HSE06 predicts that rhombohedral Cr2 Mn1 Se6 Si1 (space group #146) (+1% biaxial strain in the (0001) plane) has a net moment of 1.1 μB per atom. r2SCAN predicts that tetragonal K1 La1 O6 Sn1 Zr1 (space group #82) has a calculated smallest direct gap of 4.501 eV. HSE06 gives NaLi2AcP2 (space group P-3m1) (+0.8% uniaxial strain along [0001]) a mean transverse strain of -0.132 %. PBEsol gives orthorhombic Ag1 Zr2 (space group #65) a calculated band gap of 0.0 eV. BEEF-vdW gives rhombohedral Au1 Pt3 Si6 (space group #166) a volume of 17 Å³ per atom. HSE06+D3(BJ) gives Br (space group C2/m) (at 2 GPa) a calculated band gap of 1.2 eV. PBEsol gives hexagonal N1 Sc1 (space group #187) a volume of 11 Å³ per atom. Experimentally, N1 Sc1 (Fm-3m) has a volume of 10.94 Å³/atom (diffraction). PET-MAD-S 1.6+D3(BJ) (machine-learned potential) gives monoclinic Cs2 I4 Mg1 (space group #11) an energy of formation of -1.8 eV per atom. mBEEF predicts that CdSc4Sb4Se (space group R3m) (on the lattice of CdAl4Sb4Se) has a mean electron mass of 2.35 electron masses. rev-vdW-DF2 gives tetragonal Au1 H4 N1 Te4 W1 (space group #82) an energy of formation of -0.1 eV per atom. r2SCAN predicts that trigonal Hg3 Pb3 S4 Te2 (space group #156) has a volume of 34 Å³ per atom. PBEsol predicts that NaCl-type HgO (started as rocksalt) has a volume of 14 Å³ per atom. In the lab, HgO (Imm2) shows a volume of 16.13 Å³/atom (diffraction). PET-OMAD-S (machine-learned potential) predicts that LiNbO3-type LiTaO3 (+2% uniaxial strain along [1-100]) has a volume of 11 Å³ per atom. Measurements on unstrained LiTaO3 (R3c) find a volume of 10.57 Å³/atom (293 K, diffraction). r2SCAN+D3(BJ) predicts that trigonal S8 Sn1 W2 (space group #164) has an energy of formation of -0.2 eV per atom. PBEsol predicts that monoclinic Al4 C4 Fe1 Mn1 Mo6 (space group #8) has a shortest distance from Mn to its first shell of neighbours of 1.933 Å and a longest distance from Mn to its first shell of neighbours of 1.935 Å. PBEsol gives hexagonal Ga1 N1 Ti2 (space group #194) (-0.8% uniaxial strain along [1-100]) a density of states within about 0.2 eV of the Fermi level of 0.404 states/eV per atom, an energy relative to the unstrained cell of 0.692 meV/atom and a uniaxial stress, positive in tension of -2.276 GPa. LDA predicts that orthorhombic Fe4 Pd1 Pt3 (space group #47) has a density of states within about 0.2 eV of the Fermi level of 0.738 states/eV per atom, a spin polarisation near the Fermi level of -38.40 % and a largest spin moment on one atom of 2.885 μB. r2SCAN gives rhombohedral Co7 Cu1 Nb3 Ti1 (space group #160) (-4.5% uniaxial strain along [11-20]) a lattice constant a of 4.738 Å, a lattice constant c of 23.31 Å, a density of 9.111 g/cm³, a mean distance to the nearest neighbour of 2.402 Å, a shortest distance from Ti to its first shell of neighbours of 2.632 Å and a longest distance from Ti to its first shell of neighbours of 2.901 Å. PBEsol gives tetragonal Co1 In1 Ta1 Ti1 (space group #99) a density of states within about 0.2 eV of the Fermi level of 0.749 states/eV per atom, a mean Fermi velocity of 2.750 10⁵ m/s, a spin polarisation near the Fermi level of -2.64 %, a largest spin moment on one atom of 0.590 μB, a magnetocrystalline anisotropy (positive for an easy axis) of 0.016 meV/atom and a magnetocrystalline anisotropy per volume (positive for an easy axis) of 0.164 MJ/m³. BEEF-vdW gives orthorhombic Cl4 Os1 (space group #65) (+1% biaxial strain in the (001) plane) a net moment of 0.0 μB per atom. rev-vdW-DF2 predicts that tetragonal Cl6 Rb2 Sc1 Tl1 (space group #123) has a volume of 33 Å³ per atom. r2SCAN gives L12 Ni3Sn (-2.4% uniaxial strain along [001]) a volume of 12 Å³ per atom. In experiments on unstrained Ni3Sn (Pm-3m), the volume is 13.03 Å³/atom (diffraction). HSE06 predicts that gamma-Ba4Ta2O9 (space group #176) (-2.4% uniaxial strain along [1-100]) has a calculated smallest direct gap of 5.609 eV, an energy relative to the unstrained cell of 3.577 meV/atom and a uniaxial stress, positive in tension of -2.526 GPa. HSE06 predicts that PbHfS3 (space group R3c) (-2.4% biaxial strain in the (0001) plane, other dimensions held) (remark: doubtful: two programs disagree under PBEsol) has an energy relative to the unstrained cell of 18.66 meV/atom. EAM (force field) predicts that tetragonal Cu2 Fe1 Pd1 (space group #119) (remark: without LO-TO splitting) has a top optical phonon of 252 cm⁻¹. r2SCAN-L predicts that cubic Ni1 Pd1 Sc1 Zn1 (space group #216) has a volume of 15 Å³ per atom. HSE06 gives In4Ga2N5As (space group P3m1) a density of states within about 0.4 eV of the Fermi level of 0.097 states/eV per atom. PBEsol gives hexagonal ZnTe (space group #186) (+2% uniaxial strain along [11-20]) a mean electron mass of 0.09 electron masses. As measured, unstrained ZnTe (F-43m) has an electron mass of 0.12 m_e (weighted average over directions). r2SCAN+D3(BJ) gives monoclinic As7 P1 S12 (space group #6) (on the lattice of Sb7PS12) a hole mass (harmonic mean over directions) of 1.317 m_e. rev-vdW-DF2 gives trigonal S2 Se5 Te1 W4 (space group #156) (remark: doubtful) a lattice constant c of 26.12 Å. r2SCAN+D4 predicts that monoclinic C10H8N6 (space group #14) (+1.12% shear strain between [100] and [010]) (remark: doubtful) has a hole mass (harmonic mean over directions) of 3.332 m_e. PBEsol predicts that trigonal As1 Hg1 N1 (space group #156) has a volume of 18 Å³ per atom.